Formula; Symmetry; Case; measured; Theory; Remark; Result
Cu4O2SeS; P2; -; -; PBEsol; -; V/N 14 Å^3/atom
SbSeS; C2/m; at 0.5 gigapascals; -; PBE+D3(BJ); -; "distance from selenium to the furthest atom in its first coordination sphere 2.816 Å; relative volume variation -1.549 %"
Al4Sb3As; P-43m; -; -; MACE-MPA-0 (machine-learned potential); -; "Voigt–Reuss–Hill shear modulus 26.70 GPa; E_Hill 69.05 GPa; second-order elastic constant C11 79.99 GPa; second-order elastic constant C12 43.47 GPa; second-order elastic constant C44 34.43 GPa"
GeF2; P2_12_12_1; -; formation enthalpy = -157.35 kcal/mol (298 K); rev-vdW-DF2; -; ΔEf -2.2 eV/atom
LiNaClBr; R3m; uniaxial strain ∥ [0001]: -2.25%, transverse dimensions constant; -; HSE06@PBE; -; calculated bandgap 5.7 eV
SiC; P6_3/mmc; -; SiC (cubic, beta, F-43m): formation enthalpy = -65.3 kJ/mol (298.15 K); PBEsol; -; ΔEf 0.4 eV/atom
Mg3PAs; Cmme; -; -; PET-MAD-S 1.6 (machine-learned potential); -; ΔEf -0.6 eV/atom
tetragonal perovskite TiBaO3; -; uniaxial strain ε = -0.5% along [100]; unstrained TiBaO3 (P4mm): smallest direct gap = 3.05 eV (298 K, optical absorption); GW (G₀W₀@PBE); -; calculated minimum direct band gap 3.730 eV
TaZrHf2Se8; -; two-dimensional (2D) nanosheet, in-plane uniaxial ε = -0.5%, ⊥ shortest lattice translation; -; WC; -; calculated bandgap 0.0 eV
InAlPAs; P3m1; -; -; PBE; -; "density 4.133 g/cm3; average nearest-neighbor distance ⟨dNN⟩ 2.501 Å; a-axis length 4.108 Å; c 6.808 Å; ⟨dNN⟩ (As site, 4-fold coordination) 2.567 Å"
I; Fmmm; -; -; PBE+D3; -; "electronic density of states near the Fermi level (within about 0.4 eV) 0.547 states/eV per atom; highest Gamma-point phonon wavenumber of the calculated cell 145.7 cm^-1"
La3Ta2N3O4; I-4m2; -1.5% uniaxial strain along [110]; -; r²SCAN; -; mean lateral strain ε_lat 0.514 %
CoNb; Pm-3m; uniaxial strain ε = +0.5% along [111]; -; MACE-MPA-0 (machine-learned potential); -; "E(ε) − E(0) 0.116 meV/atom; longitudinal stress in uniaxial tension (+) or compression (−) 0.516 GPa"
BaPbTi2O6; P4/mmm; -; -; PBE; -; ΔEf -2.7 eV/atom
beta-brass (CuZn); Pm-3m; -; volume = 12.77 Å³/atom (diffraction); PET-OMAD-S (machine-learned potential); -; V/N 12 Å^3/atom
TiGe2; I4/mmm; -; -; PET-OMat-S (machine-learned potential); -; energy relative to the Fddd phase 160.6 meV/atom
TiZr2HfO8; C222; +3.6% (001) biaxial strain; -; PW91; -; "E(ε) − E(0) 18.81 meV/atom; direction-averaged in-plane stress σip (positive for tension) 6.079 GPa"
SnSi7; P-4m2; with the lattice vectors of GeSi7; -; PET-OMat-S (machine-learned potential); -; "second-order elastic constant C44 59.66 GPa; Poisson's ratio (Voigt–Reuss–Hill average) 0.288; polycrystalline longitudinal sound velocity 7.240 km s⁻¹; shear sound speed (polycrystalline) 3.952 km s⁻¹; Debye temperature ΘD from the average sound velocity 477.4 K"
rock salt VN; -; -; VN (Fm-3m): bulk modulus = 268 GPa (single crystal, film, Voigt-Reuss-Hill average of measured single-crystal elastic constants); PBEsol; -; bulk modulus B0 345 GPa
RuFe2Pt; P4/mmm; -; -; r²SCAN; -; net spin moment 0.0 Bohr magnetons per atom
Cd2STe; P3m1; +0.75% (0001) biaxial strain; -; Stillinger-Weber (force field); -; lowest optical phonon frequency at Γ (imaginary shown as negative) 71.96 cm^-1
CuAu-I ordered GaInAs2; -; -; -; PBEsol; -; bulk modulus B0 61 GPa
FeInCd2O5; P6_3/mmc; -; -; PBE+U; -; largest on-site spin moment 4.320 Bohr magnetons
Au2Ba3; R-3; +2% (0001) biaxial strain; -; PBE+D3; -; calculated bandgap 0.0 eV
NbTaLiNaO6; R3; +2% (10-10) biaxial strain; -; PET-OMAD-S (machine-learned potential); -; "E(ε) − E(0) 6.507 meV/atom; direction-averaged in-plane stress σip (positive for tension) 4.341 GPa"
MnBa2PAs; Cmc2_1; -; -; PBE; -; V/N 30 Å^3/atom
AlIn2N3; I-4m2; -; -; r²SCAN; -; V/N 14 Å^3/atom
fcc Ti; -; -; "Ti (P63/mmc): longitudinal speed of sound = 6170 m/s (293 K), transverse speed of sound = 3.125 km/s (polycrystal, 295 K); Ti (alpha, hcp, P63/mmc): Poisson's ratio = 0.33 (commercially pure); Ti (hcp, P63/mmc): Debye temperature = 420 K (determined near 4 K)"; r²SCAN; -; "second-order elastic constant C44 66.08 GPa; Poisson's ratio (Voigt–Reuss–Hill average) 0.343; polycrystalline longitudinal sound velocity 5.975 km s⁻¹; shear sound speed (polycrystalline) 2.919 km s⁻¹; Debye temperature ΘD from the average sound velocity 376.9 K"
TaZrSr2O6; P4/mmm; -; -; r²SCAN; -; "density 6.575 g/cm3; average nearest-neighbor distance ⟨dNN⟩ 2.201 Å; a-axis length 4.090 Å; c 8.204 Å; ⟨dNN⟩ (Sr site, 12-fold coordination) 2.895 Å"
Nb2Zr2HfN5; R3m; +1.6% (0001) biaxial strain; -; PBE; doubtful; E(ε) − E(0) 7.393 meV/atom
Mo2W2S7Se; P3m1; +1% (0001) biaxial strain; -; PBEsol; -; conduction-band effective mass 0.60 m₀
HfSeTe; -; two-dimensional (2D) nanosheet, in-plane strain: +1.2%, biaxial; -; PET-OMAD-S (machine-learned potential); -; "E(ε) − E(0) 2.151 meV/atom; mean in-plane 2D stress (positive = tensile) 0.683 N/m"